Simulation summary

[Boltzmann equation in PET-MAD, on a structure that the potential relaxed and DFT didn't] KNaGa2Sb8 (space group Pmn21), temperature: 300: fractional contribution of the wave-like channel to κph at T = 300 K from the BTE using a machine-learning potential (MLP) = 13.95 %, 4-phonon scattering normalised by total scattering for heat-transporting modes at 300 K (phonon Boltzmann equation, MLFF) = 17.9 %, mean free path above which phonons carry half of the heat at 300 K (Boltzmann transport, machine-learned potential) = 9.5 nm, 300 K lattice thermal conductivity (LTC) along a from the Peierls–Boltzmann equation using a machine-learned potential = 1.43 W/mK, κph,b (300 K, MLIP + BTE) = 0.34 W/mK, c-axis phonon thermal conductivity κph at T = 300 K (Boltzmann transport equation, MLFF) = 0.37 W/mK
[HSE06 with spin-orbit coupling] Sc2Ir5InB2 (space group P4/mbm): HSE06 energy separation between the Fermi level and the nearest Weyl or Dirac point = 0.05 eV, Weyl node separation (nodes closest to EF, HSE06) = 0.00 Å⁻¹, minimum HSE06 gap on a sphere enclosing the nearest Weyl or Dirac point = 0.054 eV, log10 conduction-band electron density (cm⁻³, HSE06, T = 300 K) = 19.8
[r2SCAN meta-GGA] Y3AlB (space group Pm-3m): formation energy from the elements = -0.23 eV/atom
[r2SCAN meta-GGA] Ba3W2O9 (space group R-3c): V/N = 14.9 A^3/atom; vs measured: volume 14.80 Å³/atom (diffraction)
[Boltzmann equation in the hybrid HSE06] ThMgAsN (space group P4/nmm), temperature: 300: HSE06-BTE ⟨κl⟩ at 300 K = 11.00 W/mK, lowest principal lattice thermal conductivity κ_lat at T = 300 K with the HSE06 hybrid functional = 2.62 W/mK, lattice thermal conductivity anisotropy κ_max/κ_min at 300 K (HSE06) = 5.8, mean fractional phonon linewidth ⟨Γ/ω⟩ at T = 300 K from HSE06 = 1.0 %, fractional contribution of the wave-like channel to κph at T = 300 K (BTE, HSE06 force constants) = 0.91 %
[r2SCAN meta-GGA] PbMnTaO5 (space group Pbam): magnetic moment = 0.00 μB/atom
[r2SCAN meta-GGA] Hf5Si3 (space group I4/mcm): formation energy from the elements = -0.74 eV/atom; vs measured: Hf5Si3 (P63/mcm): formation enthalpy -133.5 kcal/mol, or -0.7236 eV/atom (298 K)
[Meep, on r2SCAN] WRe3Co (space group Amm2), gap: HSE06, wavelength: 365, period: 100, width: 30, height: 150: wire-grid polarizer extinction ratio at 365 nm = 41.3 dB, wire grid polarizer transmission (365 nm) = 64 %
[r2SCAN+rVV10] ZnCo2S3 (space group I-4m2): shear modulus of elasticity = 35 GPa, elastic modulus = 91 GPa
[r2SCAN meta-GGA] KSrSi2O6 (space group Fm-3m): V/N = 9.7 A^3/atom
[r2SCAN+rVV10] YB (space group R-3m): V/N = 16.8 A^3/atom
[r2SCAN+U] CaFe3Ti4O12 (space group Im-3): minimum optical phonon frequency at q = 0 = -39 cm⁻¹
[r2SCAN+rVV10] KTl2LaS3 (space group P2_1/m): theoretical density = 5.24 g cm⁻³, decomposition energy ΔEd (compound minus competing phases) = 24 meV per atom, crystal binding energy relative to isolated atoms = 4.13 eV/atom
[r2SCAN meta-GGA] VO (space group Cmcm): magnetic moment = 0.00 μB/atom
[r2SCAN+rVV10] NaBiSe2 (space group C2/c): shear modulus of elasticity = 20 GPa, elastic modulus = 48 GPa
[r2SCAN+rVV10] MgS (space group F-43m), temperature: 300, grain: 20: lattice contribution to the thermal conductivity at 300 K, maximized over direction (Boltzmann equation, r2SCAN functional) = 42.03 W/mK, isotopically pure average lattice thermal conductivity at 300 K (r2SCAN, BTE) = 44.42 W/mK, Γ_4ph/Γ_total of heat-carrying phonons at 300 K (r2SCAN, BTE) = 11.8 %, thermal-conductivity-weighted median phonon mean free path at 300 K from r2SCAN BTE calculations = 62.1 nm, a-axis lattice thermal conductivity at 300 K (r2SCAN, phonon BTE) = 42.03 W/mK, lattice thermal cond. κ_latt ∥ b (T = 300 K, r2SCAN, Boltzmann eq.) = 42.03 W/mK
[r2SCAN meta-GGA] chalcopyrite MgGeP2, temperature: 300: phonon thermal conductivity along the c axis at 300 K from r2SCAN Boltzmann transport calculations = 25.84 W/mK
[r2SCAN meta-GGA] FePt3Be2 (space group P4/mmm): magnetic moment = 0.60 μB/atom
[DFT-LDA] ScNiIn (space group P-62m): magnetic moment = 0.00 μB/atom
[HSE06 hybrid DFT] LuSi3O (space group P-3m1): calculated E_gap = 1.27 eV
[r2SCAN meta-GGA] KSr3Ti2Ta2O12 (space group R-3m): theoretical density = 6.33 g cm⁻³, decomposition energy ΔEd (compound minus competing phases) = 0 meV per atom, crystal binding energy relative to isolated atoms = 6.56 eV/atom, D(EF) = 0.13 per eV per atom
[r2SCAN+rVV10] Hg3Mo8Se16 (space group P-3m1): formation energy from the elements = -0.65 eV/atom
[HSE06+D3] CuAu-I-type GaSb0.5As0.5: calculated E_gap = 0.77 eV; vs measured: GaSb0.5As0.5 (alloy, F-43m): band gap 0.81 eV
[r2SCAN+rVV10] RbInSb4 (space group C2): theoretical density = 5.00 g cm⁻³, decomposition energy ΔEd (compound minus competing phases) = 42 meV per atom, crystal binding energy relative to isolated atoms = 2.70 eV/atom
[r2SCAN meta-GGA] ScNbN2 (space group P2_1/m), spin polarisation off: formation energy from the elements = -1.74 eV/atom
[r2SCAN meta-GGA] KPtBi (space group P2_1/m): magnetic moment = 0.00 μB/atom
[HSE06 without dispersion (on r2SCAN+D4's structures)] BiAsO3 (space group P2_1/c), scheme: MBD-FI, parts: layers: HSE06 exfoliation energy without dispersion correction = 6.8 meV Å⁻²
[r2SCANh] Mg2CdZnSi3As6S (space group P1): optical dielectric constant = 8.34, minimum optical phonon frequency at q = 0 = 70 cm⁻¹, maximum phonon frequency ω_max at Γ (with NAC) = 421 cm⁻¹
[r2SCAN, harmonic] DyCoO3 (space group R-3c): lowest Γ-point optical phonon frequency (r2SCAN, negative if imaginary) = 60 cm⁻¹, frequency of the top phonon branch at Γ at the r2SCAN level, ignoring LO-TO splitting = 713 cm⁻¹, lowest r2SCAN vibrational frequency among modes that double the unit cell (negative for an imaginary mode) = 44 cm⁻¹, r2SCAN most negative phonon frequency (0 if no imaginary modes) = -17 cm⁻¹, highest phonon frequency calculated with r2SCAN = 715 cm⁻¹
[r2SCAN+rVV10] Ca3Zr2O7 (space group Cmcm): V/N = 13.5 A^3/atom
[r2SCAN+rVV10] alpha-Zr2N2S: shear modulus of elasticity = 87 GPa, elastic modulus = 224 GPa
[r2SCAN meta-GGA] VN (space group I4/mmm): V/N = 8.9 A^3/atom; vs measured: VN (Fm-3m): volume 8.77 Å³/atom (diffraction)